Computed values

GeSiCSn (P3m1) by MS2 (remark: doubtful: it includes the strain energy of another functional's geometry) → energy of formation 0.55 eV per atom
scandium aluminum oxide (ScAlO3) (Cm) by LDA (remark: doubtful: the differences between the cells may be largely numerical noise or rounding) → hole mass (harmonic mean over directions) 1.734 m_e
magnesium zinc oxide (Mg3ZnO4) (Cmmm) by RPBE → bulk modulus 146 GPa
TiSiTe, two-dimensional (2D) nanosheet by PBEsol → work function 4.79 eV
hafnium selenide (HfSe2) (Pa-3) by optB88-vdW → energy of formation -1.09 eV per atom
VAlO3 (R32), +1.5% biaxial strain in the (0001) plane, other dimensions held by AM05 (remark: doubtful: the average over energy may be far from the value at the Fermi level itself, and can even change the other way) → density of states within about 0.2 eV of the Fermi level 0.497 states/eV per atom
VCoSi (Pnma) by PBE → energy of formation -0.60 eV per atom
Cd3ZnS4 (Cm), -2.4% uniaxial strain along [100] by PBEsol → mean electron mass 0.13 electron masses
Sc2PbB2O7 (R32) by LDA → energy of formation -2.97 eV per atom
Ca4P2O (I4/mmm) by PBE → mean electron mass 0.28 electron masses
VPtNi (C2/c) by PBEsol → energy of formation -0.45 eV per atom
scandium yttrium nitride (Sc5Y2N7) (R-3m), on the lattice of Sc5In2N7 by PBE → density of states within about 0.4 eV of the Fermi level 0.040 states/eV per atom
LaAgTa2O7 (I-4m2), +2% uniaxial strain along [110] by PBE → calculated band gap 1.44 eV
indium iodide (InI), two-dimensional (2D) nanosheet by PBEsol → electron affinity 2.81 eV
cesium rubidium lithium bromide (CsRbLi4Br6) (C2/m) by PET-OMAD-S (machine-learned potential) → lowest optical phonon at the zone centre (negative if imaginary) 30.96 cm⁻¹
TlAsGe2N4 (I-4) by PBEsol → volume 13.8 Å³ per atom
LaGeNO2 (I212121) by SCAN → calculated band gap 0.36 eV
Sr2SnNbO6 (P4/mmm) by SevenNet-l3i5 (machine-learned potential) → lowest optical phonon at the zone centre (negative if imaginary) -150.0 cm⁻¹
indium sulfide (InS), two-dimensional (2D) nanosheet by PBE → mean electron mass 0.41 electron masses
gallium aluminum nitride (Ga2AlN3) (R3) by HSE06@PBE → calculated smallest direct gap 3.683 eV [experimental value: Ga2AlN3 (alloy, P63mc): band gap 4.09 eV (film, photoluminescence peak)]
Sn2Ge2SSe3 (Pm), +1.6% biaxial strain in the (001) plane by rev-vdW-DF2 → hole mass (harmonic mean over directions) 0.267 m_e, energy relative to the unstrained cell 2.854 meV/atom, mean in-plane stress, positive in tension 1.180 GPa
MgZnO2 (R-3m), +1% uniaxial strain along [1-100] by PBE → lowest optical phonon at the zone centre (negative if imaginary) 179.1 cm⁻¹
Zn2Mg2SSe3 (P3m1), -1% biaxial strain in the (0001) plane by PET-MAD-S 1.6 (machine-learned potential) → volume 23.3 Å³ per atom
In4P2AsSb (Cm) by PET-MAD-S 1.6 (machine-learned potential) → shear modulus (Hill average) 25.12 GPa, Young's modulus (Hill average) 65.52 GPa, Poisson's ratio (Hill average) 0.304, Vickers hardness (empirical estimate) 3.793 GPa, longitudinal speed of sound in a polycrystal 4.132 km/s, transverse speed of sound in a polycrystal 2.193 km/s
iron selenide (FeSe), two-dimensional (2D) nanosheet, +2% uniaxial strain along a shortest lattice vector, other dimensions held by PBE (remark: doubtful; without LO-TO splitting) → top optical phonon 325 cm⁻¹
SnGeTiSiO8 (Imm2) by RPBE → hole mass (harmonic mean over directions) 1.595 m_e
GaIn3Se2S2 (R3m), +0.8% biaxial strain in the (0001) plane by r2SCAN+D3(BJ) → strain normal to the (0001) plane -0.541 %
lanthanum scandium aluminum oxide (La2ScAlO6) (C2/m) by LDA → hole mass (harmonic mean over directions) 1.389 m_e
HgCdAsI (R3m), +2.25% biaxial strain in the (11-20) plane, other dimensions held by MACE-MPA-0 (machine-learned potential) → energy relative to the unstrained cell 7.198 meV/atom, mean in-plane stress, positive in tension 1.347 GPa
lead cadmium sulfide (PbCdS2) (Cm) by rev-vdW-DF2 → mean distance from the S site to its 5 nearest neighbours 2.831 Å
hcp Ru by LDA → density of states within about 0.2 eV of the Fermi level 0.771 states/eV per atom
Pb-Sn compound PbSn (P4/mmm) by WC → energy of formation 0.12 eV per atom